Calculated properties

Hg4SSeTe2 (I-42m), -1.2% uniaxial strain along [110] by PBEsol0+SOC => volume per atom 29.7 Å³/atom
Mo₂WSe₂Te₄ (P3m1), under biaxial strain of -2% in the (0001) plane by r²SCAN+rVV10+SOC => volume per atom 23.9 Å³/atom
Ti4GaSiC2 (P-6m2) by LDA => volume per atom 12.7 Å³/atom
Ti₂VSiC₄ (P3m1), [112̄0] axis strained uniaxially by -1.5% by HSE12s => volume per atom 11.6 Å³/atom
Mg₂PbH₆ (P4/mmm) by PET-OMAD-S (machine-learned potential) => volume per atom 12.5 Å³/atom
NbTaVC₃ (P4mm) by PET-OMat-S (machine-learned potential) => volume per atom 10.7 Å³/atom
Pt3Ag (P4/mmm) by rev-vdW-DF2 => volume per atom 15.8 Å³/atom; vs experiment: Pt3Ag (Pm-3m): volume = 14.83 Å³/atom (diffraction)
ZrTiC (R3̄m) by r²SCAN => volume per atom 15.2 Å³/atom
Ga₂NSb (Pmc2₁), P = 2 GPa by SOGGA => volume per atom 17.9 Å³/atom
IBrCl₂ (P1̄), P = 2 GPa by LDA => volume per atom 25.9 Å³/atom
Al₂In₂P₃As (R3m), [0001] axis strained uniaxially by +2% by GFN1-xTB (tight binding) => volume per atom 23.9 Å³/atom
rhombohedral barium metatitanate, [112̄0] axis strained uniaxially by +0.5% by GGA-PBEsol => volume per atom 12.7 Å³/atom; vs experiment: unstrained BaTiO3 (R3m): volume = 12.83 Å³/atom (diffraction)